{"formula": "AgAuIn2", "sg": "Amm2", "xc": "HSEsol", "theoretical VBM–CBM gap [eV]": 0.00}
{"formula": "CuPt-ordered Ga0.5Al0.5As", "case": "(0001) biaxial strain, ε = -0.75%", "xc": "SevenNet-0 (machine-learned potential)", "volume per atom [Å³ per atom]": 23.4}
{"formula": "chalcopyrite-type LiPN2", "xc": "PBEsol", "lattice constant a [angstrom]": 4.533, "lattice constant c [angstrom]": 7.259, "mass density [g/cm³]": 2.936, "mean NN distance [angstrom]": 1.754, "expt.": "a = 4.566, c = 7.145 Å (tetragonal)"}
{"formula": "ordered Hg0.5Zn0.5S", "sg": "I-42d", "case": "P = 4.5 GPa", "xc": "LDA", "volume per atom [Å³ per atom]": 20.2}
{"formula": "Lu2S2Te", "sg": "Immm", "case": "with the lattice vectors of Sc2S2Te", "xc": "HSE06", "theoretical VBM–CBM gap [eV]": 1.81}
{"formula": "CdGaAsSe", "sg": "R3m", "case": "with the lattice vectors of CdGaAsS", "xc": "evGW0@r2SCAN", "theoretical VBM–CBM gap [eV]": 1.68}
{"formula": "HfIrCu", "sg": "Cmcm", "case": "(010) biaxial strain, ε = +1.6%", "xc": "PBEsol", "remark": "without LO-TO splitting", "ω_max(Γ) [cm^-1]": 223}
{"formula": "HgZn2S3", "sg": "R3m", "xc": "r2SCAN50", "theoretical lowest direct bandgap [eV]": 4.408}
{"formula": "NiTe", "sg": "R3m", "case": "on the lattice of PdTe", "xc": "r2SCAN", "mean NN distance [angstrom]": 2.610, "mean bond length between the Ni site and its 7 nearest neighbours [angstrom]": 2.687}
{"formula": "Sr2ZnAl7", "sg": "P-4m2", "xc": "r2SCAN", "density of states within about 0.2 eV of the Fermi energy [states/eV per atom]": 0.214}
{"formula": "ordered BaMg0.5Cd1.5Ge2", "sg": "C222", "case": "+1% biaxial (001) strain at constant perpendicular cell length", "xc": "r2SCAN", "lowest ω_opt(Γ) (< 0 if imaginary) [cm^-1]": 39.99}
{"formula": "ordered ZnS0.25Se0.5Te0.25", "sg": "P-4m2", "xc": "Stillinger-Weber (force field)", "C44 [GPa]": 40.03, "Poisson's ratio (Voigt–Reuss–Hill average)": 0.320, "polycrystalline longitudinal sound velocity [km s⁻¹]": 5.058, "polycrystalline transverse sound velocity [km s⁻¹]": 2.604, "Debye temperature (elastic) [K]": 302.5}
{"formula": "Ba2HgO2Cl2", "sg": "C2/m", "xc": "r2SCAN+D3(BJ)", "remark": "doubtful: it includes the strain energy of another functional's geometry", "E_form [eV atom⁻¹]": -2.38}
{"formula": "AgIr2CuAl4", "sg": "P4mm", "xc": "MS-PBEl", "remark": "doubtful: it includes the strain energy of another functional's geometry", "E_form [eV atom⁻¹]": -0.58}
{"formula": "VMoS4", "sg": "Amm2", "case": "with the lattice vectors of WMoS4", "xc": "r2SCAN+D3(BJ)", "mean NN distance [angstrom]": 2.356, "mean bond length between the V site and its 6 nearest neighbours [angstrom]": 2.349}
{"formula": "L12-ordered CoPd3", "xc": "HSE06", "theoretical VBM–CBM gap [eV]": 0.00}
{"formula": "ordered RhAsSe0.5S0.5", "sg": "P21", "xc": "HSE06", "volume per atom [Å³ per atom]": 16.7}
{"formula": "CeCuGe", "sg": "P63/mmc", "case": "(0001) biaxial strain, ε = +0.8%", "xc": "HSE06", "density of states within about 0.2 eV of the Fermi energy [states/eV per atom]": 0.122, "spin polarization near E_F [%]": 43.93, "maximum site-projected spin moment [μB]": 1.000, "ΔE vs. the undeformed cell [meV per atom]": 1.624, "⟨σ_∥⟩ (tension positive) [GPa]": 1.477, "expt.": "unstrained CeCuGe (P63/mmc): ordered moment 1.11 μB (for Ce, 1.5 K, neutron powder diffraction)"}
{"formula": "BaGeTe2", "sg": "R-3m", "xc": "HSE06", "remark": "doubtful: it includes the strain energy of another functional's geometry", "E_form [eV atom⁻¹]": -0.91}
{"formula": "8H-silicon carbide", "xc": "PET-OMat-S (machine-learned potential)", "Tr(κ_L)/3 at 300 K [W/mK]": 312.3, "lattice contribution to the thermal conductivity normal to the c axis at 300 K [W/mK]": 356.8, "phonon thermal conductivity along the c-axis at 300 K [W/mK]": 223.4, "mean κ_lat of the monoisotopic crystal at T = 300 K [W/mK]": 350.3, "expt.": "SiC (6H, P63mc): thermal conductivity 4.9 W/(cm K), or 490 W/(m K) (293 K, doping 1e17 cm-3), thermal conductivity 273 W/(m K) (single crystal, along c, 300 K, semi-insulating); SiC (hexagonal α, P63mc): thermal conductivity 490 W/(m K) (single crystal, in the basal plane, 298 K)"}
{"formula": "Fe3Pb", "sg": "P63/mmc", "xc": "HSE06", "volume per atom [Å³ per atom]": 15.9}
{"formula": "Cs3YNb2O8", "sg": "P-3m1", "xc": "PBEsol", "K_0 [GPa]": 44}
{"formula": "TaV3Si2C2", "sg": "P3m1", "xc": "MACE-MPA-0 (machine-learned potential)", "Voigt–Reuss–Hill shear modulus [GPa]": 107.7, "isotropic Young's modulus in the Voigt–Reuss–Hill (VRH) scheme [GPa]": 274.6, "C11 [GPa]": 336.6, "C12 [GPa]": 126.0, "C13 [GPa]": 157.5, "C33 [GPa]": 279.2}
{"formula": "BaSiP2O8", "sg": "C2/m", "case": "at 3 GPa", "xc": "PBEsol", "lowest ω_opt(Γ) (< 0 if imaginary) [cm^-1]": 90.12, "mean high-frequency relative permittivity": 2.957, "n_avg (long-wavelength limit, mean over directions)": 1.720}